Calculated properties

PBEsol+SOC gives platinum a plasma frequency of 7.6 eV, an rms electron speed at E_F of 0.44 ×10⁶ m/s, a total DOS at the Fermi level (both spins) of 1.72 per eV per atom, an electron-phonon interaction constant λ_el-ph of 0.46, a transport EPC parameter of 0.48 and an energy below which phonons contribute 50% of the transport coupling constant λ_tr of 13 meV. When it is measured, the plasma energy is 5.1 eV and the electron–phonon coupling constant is 0.6 (empirical, from tunnelling, Tc and specific heat).
r²SCAN predicts that GaPdNd (Pnma, No. 62) has a plasma frequency of 3.3 eV, an rms electron speed at E_F of 0.38 ×10⁶ m/s, a logarithmic average phonon frequency ω_log of 8.7 meV, an Allen–Dynes root-mean-square phonon frequency ω_2 of 11 meV, an EPC constant λ × second moment of the phonon energy ⟨ω²⟩ of 80 meV² and a phonon energy at which the cumulative electron-phonon coupling λ(ω) reaches half its total of 9.2 meV.
r²SCAN predicts that Ir₂BaP₂ (I4/mmm, No. 139) has a plasma frequency of 4.3 eV, an rms electron speed at E_F of 0.54 ×10⁶ m/s, a total DOS at the Fermi level (both spins) of 0.49 per eV per atom, an electron-phonon interaction constant λ_el-ph of 0.59, a transport EPC parameter of 0.62 and an energy below which phonons contribute 50% of the transport coupling constant λ_tr of 13 meV.
r²SCAN predicts that Fe2P-type dinickel phosphide has a plasma frequency of 3.8 eV, an rms electron speed at E_F of 0.30 ×10⁶ m/s, a logarithmic average phonon frequency ω_log of 15 meV, an Allen–Dynes root-mean-square phonon frequency ω_2 of 21 meV, an EPC constant λ × second moment of the phonon energy ⟨ω²⟩ of 220 meV² and a phonon energy at which the cumulative electron-phonon coupling λ(ω) reaches half its total of 16 meV.
r²SCAN predicts that Sc₂GeSe (R3̄m, No. 166) has a plasma frequency of 2.5 eV, an rms electron speed at E_F of 0.57 ×10⁶ m/s, a total DOS at the Fermi level (both spins) of 0.15 per eV per atom, an electron-phonon interaction constant λ_el-ph of 0.13, a transport EPC parameter of 0.14 and an energy below which phonons contribute 50% of the transport coupling constant λ_tr of 28 meV.
r²SCAN predicts that MoHfP (P6̄2m, No. 189) has an a-axis plasma energy of 2.1 eV and a ħω_p,c of 3.4 eV.
GGA-PBEsol predicts that SnMn₃Ge₂ (P6/mmm, No. 191) has a plasma frequency per spin channel of 1.9 eV, a density of states at the Fermi level per spin of 0.37 per eV per atom, an electron–phonon coupling constant λ for each spin channel of 0.46 and a spin-resolved λ_tr (either spin channel) of 0.44.
r²SCAN predicts that AuTi₃C (Pm3̄m, No. 221) has a plasma frequency of 2.8 eV, an rms electron speed at E_F of 0.35 ×10⁶ m/s, a logarithmic average phonon frequency ω_log of 24 meV, an Allen–Dynes root-mean-square phonon frequency ω_2 of 36 meV, an EPC constant λ × second moment of the phonon energy ⟨ω²⟩ of 260 meV² and a phonon energy at which the cumulative electron-phonon coupling λ(ω) reaches half its total of 26 meV.
r²SCAN predicts that ordered La₂AsSe₀.₇₅S₀.₂₅ (R3̄m, No. 166) has a plasma frequency of 3.9 eV, an rms electron speed at E_F of 0.67 ×10⁶ m/s, a total DOS at the Fermi level (both spins) of 0.38 per eV per atom, an electron-phonon interaction constant λ_el-ph of 0.25, a transport EPC parameter of 0.29 and an energy below which phonons contribute 50% of the transport coupling constant λ_tr of 14 meV.
r²SCAN predicts that VZrP (Pnma, No. 62) has a plasma frequency of 2.7 eV, an rms electron speed at E_F of 0.32 ×10⁶ m/s, a logarithmic average phonon frequency ω_log of 27 meV, an Allen–Dynes root-mean-square phonon frequency ω_2 of 30 meV, an EPC constant λ × second moment of the phonon energy ⟨ω²⟩ of 280 meV² and a phonon energy at which the cumulative electron-phonon coupling λ(ω) reaches half its total of 27 meV.
r²SCAN gives Pd₂LaGe₂ (I4/mmm, No. 139) a plasma frequency of 5.2 eV, an rms electron speed at E_F of 0.62 ×10⁶ m/s, a total DOS at the Fermi level (both spins) of 0.51 per eV per atom, an electron-phonon interaction constant λ_el-ph of 0.67, a transport EPC parameter of 0.70 and an energy below which phonons contribute 50% of the transport coupling constant λ_tr of 8.1 meV. In the lab, it shows an electron–phonon coupling constant of 0.39 (polycrystal, by McMillan's formula, McMillan formula from Tc and calorimetric Debye temperature).
r²SCAN predicts that Ti₇SiN₈ (Fm3̄m, No. 225) has a plasma frequency of 5.4 eV, an rms electron speed at E_F of 0.46 ×10⁶ m/s, a logarithmic average phonon frequency ω_log of 30 meV, an Allen–Dynes root-mean-square phonon frequency ω_2 of 38 meV, an EPC constant λ × second moment of the phonon energy ⟨ω²⟩ of 1200 meV² and a phonon energy at which the cumulative electron-phonon coupling λ(ω) reaches half its total of 26 meV.
r²SCAN gives Ga₂InLa₃ (P4/mmm, No. 123) a plasma frequency of 3.3 eV, an rms electron speed at E_F of 0.53 ×10⁶ m/s, a logarithmic average phonon frequency ω_log of 7.7 meV, an Allen–Dynes root-mean-square phonon frequency ω_2 of 10 meV, an EPC constant λ × second moment of the phonon energy ⟨ω²⟩ of 39 meV² and a phonon energy at which the cumulative electron-phonon coupling λ(ω) reaches half its total of 8.1 meV.
r²SCAN gives Y2CoGa8 (P4/mmm) an a-axis plasma energy of 5.8 eV and a ħω_p,c of 3.2 eV.
r²SCAN predicts that eta-TiNi3 (P63/mmc) has a plasma frequency of 2.0 eV, an rms electron speed at E_F of 0.31 ×10⁶ m/s, a logarithmic average phonon frequency ω_log of 26 meV, an Allen–Dynes root-mean-square phonon frequency ω_2 of 29 meV, an EPC constant λ × second moment of the phonon energy ⟨ω²⟩ of 68 meV² and a phonon energy at which the cumulative electron-phonon coupling λ(ω) reaches half its total of 28 meV.
r²SCAN predicts that ZrSc₃N₄ (Cmmm, No. 65) has a plasma frequency of 5.1 eV, an rms electron speed at E_F of 0.87 ×10⁶ m/s, a total DOS at the Fermi level (both spins) of 0.15 per eV per atom, an electron-phonon interaction constant λ_el-ph of 0.28, a transport EPC parameter of 0.35 and an energy below which phonons contribute 50% of the transport coupling constant λ_tr of 57 meV.
r²SCAN predicts that hcp aluminum (P6₃/mmc, No. 194) has an a-axis plasma energy of 12 eV and a ħω_p,c of 13 eV. Measurements on Al (Fm-3m) find a plasma energy of 15.2 eV (from fit of measured dielectric function to free-electron model, optical) and a plasma energy of 15.3 eV (Drude fit to optical data).
r²SCAN gives WC-type ruthenium monoboride a plasma frequency of 6.0 eV, an rms electron speed at E_F of 0.74 ×10⁶ m/s, a total DOS at the Fermi level (both spins) of 0.25 per eV per atom, an electron-phonon interaction constant λ_el-ph of 0.24, a transport EPC parameter of 0.24 and an energy below which phonons contribute 50% of the transport coupling constant λ_tr of 32 meV.
r²SCAN predicts that Ru₂TbSi₂ (I4/mmm, No. 139) has an a-axis plasma energy of 4.2 eV and a ħω_p,c of 5.7 eV.
GGA-PBEsol predicts that Ga₂Co₃Ge (Cmmm, No. 65) has a Drude plasma energy ħω_p in the majority-spin channel of 4.1 eV, a majority-spin DOS at E_F of 0.30 per eV per atom, an electron-phonon coupling strength in the majority-spin channel of 0.48, a λ_tr (majority spin) of 0.52, an ω_p for minority-spin electrons of 2.6 eV and a density of states at the Fermi energy in the minority spin channel of 0.11 per eV per atom.
r²SCAN gives alpha2-GaTi₃ an a-axis plasma energy of 2.0 eV and a ħω_p,c of 3.3 eV.
r²SCAN predicts that B2 PdSc has a plasma frequency of 6.8 eV, an rms electron speed at E_F of 0.72 ×10⁶ m/s, a logarithmic average phonon frequency ω_log of 11 meV, an Allen–Dynes root-mean-square phonon frequency ω_2 of 15 meV, an EPC constant λ × second moment of the phonon energy ⟨ω²⟩ of 77 meV² and a phonon energy at which the cumulative electron-phonon coupling λ(ω) reaches half its total of 8.9 meV.
r²SCAN predicts that AlZr₃O (Cmcm, No. 63) has an a-axis plasma energy of 5.1 eV, a plasma frequency along the b axis of 1.9 eV and a ħω_p,c of 3.0 eV.
r²SCAN predicts that Cd₃Y (Cmcm, No. 63) has an a-axis plasma energy of 4.0 eV, a plasma frequency along the b axis of 4.6 eV and a ħω_p,c of 5.4 eV.